Formula; Symmetry; Functional; Result; lab value
MgCu3Zn9; P-1, #2; N12; electronic density of states near the Fermi level (within about 0.4 eV) 0.284 states/eV per atom; -
delafossite AgAlO2; R-3m, #166; LDA; calculated electronic band gap 1.44 eV; optical gap 3.6 eV (powder, diffuse reflectance)